HSE12s run on hexagonal Y2CSe (space group P6_3/mmc) finished: calculated lowest direct band-gap energy E_dir = 1.003 eV
LC-ωPBE run on GaAlBAs3 (space group P3m1), -3% biaxial strain in the (0001) plane finished: calculated lowest direct band-gap energy E_dir = 6.226 eV
DFT-LDA run on RbYS2 (space group R-3m) finished: calculated lowest direct band-gap energy E_dir = 2.786 eV
r2SCAN meta-GGA run on Na4AuHCl2 (space group P2/m) finished: calculated lowest direct band-gap energy E_dir = 2.581 eV
DFT-LDA run on tetragonal AlAcSrO4 (space group I4mm) finished: calculated lowest direct band-gap energy E_dir = 3.264 eV
HSE06 hybrid DFT run on famatinite-type Cu3AsSe4, under uniaxial strain of +1.6% in the [001] direction (remark: doubtful) finished: calculated lowest direct band-gap energy E_dir = 0.370 eV; vs measured: unstrained Cu3AsSe4 (I-42m): band gap = 0.88 eV (298 K)
GW (G₀W₀@HSE06) run on rhombohedral Al5P3Sb2 (space group R3m) finished: calculated lowest direct band-gap energy E_dir = 1.431 eV
GLLB-SC run on magnesite (MgCO3) (space group R-3c), -1.5% uniaxial strain along [1-100] finished: calculated lowest direct band-gap energy E_dir = 8.921 eV
vdW-DF-cx run on orthorhombic ZnBa2O3 (space group Immm), at the lattice parameters of Sr2ZnO3 finished: calculated lowest direct band-gap energy E_dir = 0.374 eV
DD-r²SCANH run on orthorhombic ZnCa2O3 (space group Immm) finished: calculated lowest direct band-gap energy E_dir = 5.560 eV
rVV10 run on rhombohedral Al4C3, strained +3.6% in shear between [0001] and [11-20] finished: calculated lowest direct band-gap energy E_dir = 2.077 eV
HSE06 hybrid DFT run on monoclinic CdAg2GeSe3Te (space group Cm), +1.6% isotropic strain within the (010) plane finished: calculated lowest direct band-gap energy E_dir = 0.626 eV, strain energy Es = 3.391 meV atom⁻¹, ⟨σ∥⟩ (tension positive) = 1.205 GPa
B1WC run on monoclinic Ta2O5 (space group C2/m), under 9 GPa pressure finished: calculated lowest direct band-gap energy E_dir = 3.463 eV; vs measured: Ta2O5 (Amm2) at ambient pressure: band gap = 4.0 eV (powder, diffuse reflectance)
r²SCAN+rVV10 run on tetragonal Ba4AsBiO (space group I4mm), at the lattice parameters of Ba4SbBiO finished: calculated lowest direct band-gap energy E_dir = 0.934 eV
GW (G₀W₀@HSE06) run on In3Ga2P2Sb3 (space group C2), -1.6% biaxial strain in the (010) plane finished: calculated lowest direct band-gap energy E_dir = 1.030 eV
r²SCAN+rVV10 run on SrCaSn2O6 (space group Pmc21) finished: calculated lowest direct band-gap energy E_dir = 2.993 eV
MGGAC run on monoclinic Zn2Mg3O5 (space group C2/m), (010) plane strained biaxially by +1.5%, remaining dimensions unchanged finished: calculated lowest direct band-gap energy E_dir = 3.661 eV
vdW-DF run on cubic AlIrOsTi (space group F-43m) finished: calculated lowest direct band-gap energy E_dir = 0.529 eV
mBEEF run on LiPbN (space group P63mc) finished: calculated lowest direct band-gap energy E_dir = 1.378 eV
optB86b-vdW run on tetragonal GaIn4P5 (space group I-4), under uniaxial strain of -4.5% in the [100] direction finished: calculated lowest direct band-gap energy E_dir = 0.578 eV; vs measured: unstrained Ga0.2In0.8P (alloy, F-43m): band gap = 1.54 eV (single crystal, 300 K, direct, absorption)
optB88-vdW run on trigonal IrPbNaH6 (space group P3m1) finished: calculated lowest direct band-gap energy E_dir = 2.415 eV
GW (G₀W₀@r²SCAN) run on orthorhombic ZrS2 (space group Pbca) finished: calculated lowest direct band-gap energy E_dir = 1.843 eV
HSE06 hybrid DFT run on orthorhombic Al3Ga2P4As (space group Imm2), +1.2% isotropic strain within the (010) plane finished: calculated lowest direct band-gap energy E_dir = 2.207 eV
DD-RSH-CAM run on PbS2 (space group Fd-3m) finished: calculated lowest direct band-gap energy E_dir = 1.442 eV